Simulation summary

Compound  Space group  System  experimental value  Method  Result
ilmenite-type NaMnCl3  -  (11-20) in-plane biaxial strain of -1.5%  unstrained NaMnCl3 (R-3): a = 6.591, c = 18.627 Å (diffraction); unstrained NaMnCl3 (ilmenite type, R-3): density 2.62 g/cm³ (293 K, immersion in toluene)  HSE06  lattice constant c 18.47 Å; density 2.618 g/cm³; mean distance to the nearest neighbour 2.562 Å; shortest distance from Cl to its first shell of neighbours 2.514 Å; longest distance from Cl to its first shell of neighbours 2.903 Å; strain normal to the (11-20) plane 1.335 %
K2CaZn2Te4  No. 12  at the lattice parameters of K2CaCd2Te4  -  PBEsol  lowest optical phonon at the zone centre (negative if imaginary) 41.92 cm⁻¹